First-principles data

Formula	Space group	Case	experiment	Theory	Volume [Å³ per atom]
B2 MgAg	Pm-3m	-1.5% uniaxial strain along [110]	unstrained MgAg (Pm-3m): volume 17.64 Å³/atom (diffraction)	PBE	18.4